Task: estimate the PBEsol result for tetragonal Ba2LaAg3O6 [#123] (under biaxial strain of +3% in the (110) plane).
Answer: a 4.107 Å, lattice constant c 12.72 Å, ρ_calc 6.460 g/cm3, mean nearest-neighbour distance 2.232 Å, smallest first-neighbour distance of barium 2.875 Å and maximum first-shell Ba–neighbour separation r_max 3.055 Å

Q: What does PBE give for a sheet of BiI3 (bismuth triiodide)?
A: The a is 7.831 Å, the mean nearest-neighbour distance is 3.121 Å and the height difference Δz between the highest and lowest atoms is 3.645 Å.

Experimentally, BaTiO3 (Amm2) has a = 3.99, b = 5.669, c = 5.682 Å (diffraction, on the paper's own axes). Experimentally, BaTiO3 (tetragonal, P4mm) has a density of 6.08 g/cm³ (293 K).
Q: What does PBEsol give for orthorhombic BaTiO3 (barium titanate) [#38]?
A: The a is 3.954 Å, the unit-cell edge length b is 5.655 Å, the lattice constant c is 5.672 Å, the ρ_calc is 6.106 g/cm3, the mean nearest-neighbour distance is 2.072 Å and the smallest first-neighbour distance of barium is 2.753 Å.

Q: What does PBEsol give for orthorhombic ordered In0.75Ga0.25Bi [#25] (under biaxial strain of -2.4% in the (100) plane)?
A: The a is 5.003 Å, the unit-cell edge length b is 9.441 Å, the lattice constant c is 4.711 Å, the ρ_calc is 9.327 g/cm3, the mean nearest-neighbour distance is 3.047 Å and the smallest first-neighbour distance of bismuth is 3.007 Å.

Q: What does PBE give for orthorhombic AgCuHgI4 [#16] (under biaxial strain of +0.8% in the (100) plane)?
A: The a is 6.216 Å, the unit-cell edge length b is 6.473 Å, the lattice constant c is 6.589 Å, the ρ_calc is 5.510 g/cm3, the mean nearest-neighbour distance is 2.705 Å and the smallest first-neighbour distance of copper is 2.636 Å.

As measured, unstrained K2CaC2O6 (buetschliite, R-3m) has a density of 2.61 g/cm³. As measured, unstrained K2CaC2O6 (bütschliite, R-3m) has a = 5.382, c = 18.156 Å.
Task: estimate the r²SCAN result for buetschliite (K2CaC2O6) (under biaxial strain of +3% in the (0001) plane).
Answer: a 5.558 Å, lattice constant c 17.36 Å, ρ_calc 2.557 g/cm3, mean nearest-neighbour distance 1.679 Å, smallest first-neighbour distance of potassium 2.879 Å and maximum first-shell K–neighbour separation r_max 3.061 Å

Task: estimate the PBEsol result for rhombohedral TiTaO4 [#166].
Answer: a 3.518 Å, lattice constant c 16.45 Å, ρ_calc 8.273 g/cm3 and mean nearest-neighbour distance 2.076 Å

Task: estimate the PBE result for tetragonal LaYAl2O6 [#123] (under biaxial strain of +1.5% in the (001) plane).
Answer: a 5.416 Å, lattice constant c 3.726 Å, ρ_calc 5.740 g/cm3, mean nearest-neighbour distance 2.046 Å, smallest first-neighbour distance of oxygen 1.863 Å and maximum first-shell O–neighbour separation r_max 1.915 Å

Task: estimate the PBEsol result for orthorhombic Sc2GaN3 [#71] (uniaxial strain ∥ [100]: +1.2%).
Answer: a 3.148 Å, unit-cell edge length b 4.447 Å, lattice constant c 9.215 Å, ρ_calc 5.191 g/cm3, mean nearest-neighbour distance 2.183 Å and smallest first-neighbour distance of gallium 2.173 Å

Q: What does PBE give for monoclinic Ga2AlN3 [#8]?
A: The a is 11.73 Å, the unit-cell edge length b is 3.188 Å, the lattice constant c is 7.565 Å, the ρ_calc is 5.069 g/cm3, the mean nearest-neighbour distance is 1.929 Å and the β angle of the conventional unit cell is 105.1 deg.

Task: estimate the PBE result for rhombohedral ordered InGa0.5Al0.5O3 [#146] (pressure: 7.5 GPa).
Answer: a 5.205 Å, lattice constant c 13.49 Å, ρ_calc 6.649 g/cm3, mean nearest-neighbour distance 1.952 Å, smallest first-neighbour distance of gallium 1.944 Å and maximum first-shell Ga–neighbour separation r_max 2.082 Å

Q: What does PBEsol give for triclinic ordered Ge0.5Sn0.25Si0.25O2 [#1] (under biaxial strain of -0.75% in the (001) plane)?
A: The a is 5.136 Å, the unit-cell edge length b is 5.178 Å, the lattice constant c is 8.774 Å, the ρ_calc is 3.432 g/cm3, the mean nearest-neighbour distance is 1.716 Å and the smallest first-neighbour distance of tin is 1.934 Å.

Task: estimate the rVV10 result for monoclinic SbBN2 [#12] (under biaxial strain of -1.2% in the (100) plane).
Answer: a 16.19 Å, unit-cell edge length b 2.820 Å, lattice constant c 4.939 Å, ρ_calc 4.800 g/cm3, mean nearest-neighbour distance 1.618 Å and smallest first-neighbour distance of antimony 2.023 Å

Q: What does PBE give for orthorhombic ordered Ba0.5Sr0.5Hf0.5Ti0.5O3 [#25]?
A: The a is 5.733 Å, the unit-cell edge length b is 5.737 Å, the lattice constant c is 4.160 Å, the ρ_calc is 6.641 g/cm3 and the mean nearest-neighbour distance is 2.129 Å.

Task: estimate the PBEsol result for rhombohedral BaTiNi2Sb2 [#160] (uniaxial strain ∥ [0001]: +2%).
Answer: a 4.237 Å, lattice constant c 25.65 Å, ρ_calc 6.821 g/cm3, mean nearest-neighbour distance 2.564 Å, smallest first-neighbour distance of nickel 2.277 Å and maximum first-shell Ni–neighbour separation r_max 2.602 Å

Q: What does PBEsol give for CrGaF5 [Immm] (+1.5% biaxial strain in the (010) plane)?
A: The a is 3.804 Å, the unit-cell edge length b is 6.219 Å, the lattice constant c is 7.757 Å, the ρ_calc is 3.922 g/cm3, the mean nearest-neighbour distance is 1.911 Å and the smallest first-neighbour distance of gallium is 1.892 Å.

Task: estimate the PBE result for tetragonal InBP2 [#115] (under biaxial strain of +3% in the (001) plane).
Answer: a 3.702 Å, lattice constant c 5.477 Å, ρ_calc 4.149 g/cm3, mean nearest-neighbour distance 2.221 Å, smallest first-neighbour distance of indium 2.512 Å and maximum first-shell In–neighbour separation r_max 2.512 Å

Task: estimate the r²SCAN result for ZrTiN2 [Cmmm] (-1% biaxial strain in the (010) plane).
Answer: a 8.789 Å, unit-cell edge length b 12.61 Å, lattice constant c 3.096 Å, ρ_calc 6.470 g/cm3, mean nearest-neighbour distance 2.152 Å and smallest first-neighbour distance of titanium 2.102 Å

Task: estimate the PBEsol result for monoclinic Co5Pd3 [#12] (uniaxial strain ∥ [010]: -1.5%).
Answer: a 8.512 Å, unit-cell edge length b 2.565 Å, lattice constant c 9.000 Å, ρ_calc 10.55 g/cm3, mean nearest-neighbour distance 2.505 Å and smallest first-neighbour distance of palladium 2.511 Å

Measurements on Ta (Im-3m) find a = 3.3 Å (bcc, 298 K) and a density of 16.7 g/cm³ (bcc, 293 K).
Q: What does PBE give for Ta [Im-3m]?
A: The a is 3.319 Å, the ρ_calc is 16.44 g/cm3, the mean nearest-neighbour distance is 2.874 Å, the smallest first-neighbour distance of tantalum is 2.874 Å and the maximum first-shell Ta–neighbour separation r_max is 2.874 Å.

Task: estimate the LDA result for monoclinic ordered W0.125Mo0.875 [#10] (under biaxial strain of +2.4% in the (100) plane).
Answer: a 2.646 Å, unit-cell edge length b 9.038 Å, lattice constant c 5.299 Å, ρ_calc 11.40 g/cm3, mean nearest-neighbour distance 2.646 Å and smallest first-neighbour distance of tungsten 2.646 Å

Task: estimate the PBEsol result for monoclinic PtCoNi2Ge2Si2 [#6] (under biaxial strain of -0.5% in the (010) plane).
Answer: a 5.255 Å, unit-cell edge length b 3.440 Å, lattice constant c 5.788 Å, ρ_calc 9.092 g/cm3, mean nearest-neighbour distance 2.309 Å and smallest first-neighbour distance of nickel 2.271 Å

Q: What does r²SCAN give for HfTi2SiO8 [Pm] (+3% uniaxial strain along [010])?
A: The a is 4.506 Å, the unit-cell edge length b is 3.052 Å, the lattice constant c is 9.060 Å, the ρ_calc is 5.736 g/cm3, the mean nearest-neighbour distance is 1.898 Å and the smallest first-neighbour distance of silicon is 1.723 Å.

When PbFCl (matlockite, P4/nmm) at ambient pressure is measured, a = 4.1, c = 7.22 Å (single crystal, X-ray rotation and Laue) and the density is 7.16 g/cm³ (calculated from measured cell, X-ray cell).
Task: estimate the r²SCAN result for matlockite (PbFCl) [#129] (pressure: 1 GPa).
Answer: a 4.089 Å, lattice constant c 7.191 Å, ρ_calc 7.228 g/cm3, mean nearest-neighbour distance 2.708 Å, smallest first-neighbour distance of lead 2.526 Å and maximum first-shell Pb–neighbour separation r_max 2.526 Å